Simulation summary

1. Y2Pt6Ge [C2/m]: r2SCAN meta-GGA theoretical energy gap 0.00 eV
2. CuAlTeS [Cc]: r2SCAN meta-GGA enthalpy of formation -0.65 eV/atom
3. BaNiH3 [Pm-3m]: r2SCAN meta-GGA net spin moment 0.00 μB per atom
4. ReAlSi [P4/nmm], start: r²SCAN: GW (G0W0@r2SCAN) theoretical energy gap 0.74 eV
5. Na7SBr2 [P4/mmm]: r2SCAN+rVV10, from the optical spectrum Drude plasma frequency 2.81 eV
6. Na11AgAl4F24 [R3]: r2SCAN meta-GGA net spin moment 0.00 μB per atom
7. Rb3LaMo2O8 [P21]: r2SCAN+U density 4.66 g cm⁻³
8. SrPt2As2 [P21/c], temperature: 300: r2SCAN meta-GGA κL along c at 300 K (r2SCAN-BTE) 7.12 W/m-K
9. K2RuSnH6 [Fm-3m]: r2SCAN meta-GGA shear elastic modulus 36 GPa, modulus of elasticity 87 GPa
10. scheelite-type LuVO4 [I41/a]: HSE06 hybrid DFT theoretical minimum direct band gap 4.33 eV, density 7.06 g cm⁻³, E_hull (compound itself excluded from the hull) 44 meV/atom [experiment: LuVO4 (I41/amd): band gap 3.79 eV (normal-incidence reflectance maximum); LuVO4 (zircon type, I41/amd): density 6.23 g/cm³]
11. Mg2GeTe4 [I-42m]: r2SCAN meta-GGA average volume per atom 35.3 Å3/atom
12. Ga4GeSiAs4 [Imm2]: r2SCAN+rVV10 theoretical energy gap 1.18 eV